Computed values

Mg2Zn2S3Te in R3m; GGA-PBEsol; atomic volume 23 Å³ per atom
Rb2Au2SeS in Amm2; r2SCANh+SOC; atomic volume 32 Å³ per atom
ordered W0.5Mo0.5Pt in Pmm2, #25; OFR2; atomic volume 15 Å³ per atom
AlBN2 in Pmn21, #31, +3% biaxial strain in the (100) plane; PET-OMAD-S (machine-learned potential); atomic volume 8 Å³ per atom
ordered Mg0.75Zn0.25O in Pm-3m, #221, at 20 GPa; PET-OMat-S+D3(BJ) (machine-learned potential); atomic volume 9 Å³ per atom
ordered HfS1.5Se0.5 in Pm, #6, -0.75% biaxial strain in the (100) plane; r2SCAN+D3(BJ)-ATM; atomic volume 23 Å³ per atom
Ca4MgTe3S2 in Imm2; SevenNet-l3i5+D3(BJ) (machine-learned potential); atomic volume 27 Å³ per atom
ordered In0.4Ga0.6P0.6As0.4 in R3m, #160, +1.5% biaxial strain in the (11-20) plane; HSE; atomic volume 24 Å³ per atom
germanium(IV) fluoride in I-43m, #217, at 3 GPa; rVV10; atomic volume 13 Å³ per atom; vs expt.: GeF4 (I-43m) at ambient pressure: volume 16.50 Å³/atom (diffraction)
TiCoAl in I4mm, -0.5% uniaxial strain along [001]; r2SCAN+rVV10; atomic volume 13 Å³ per atom
Cs2TlCl3 in Immm, -0.75% biaxial strain in the (001) plane; SCAN+rVV10; atomic volume 38 Å³ per atom
ordered In0.5Al0.5N in R3m, #160; GGA-PBEsol; atomic volume 13 Å³ per atom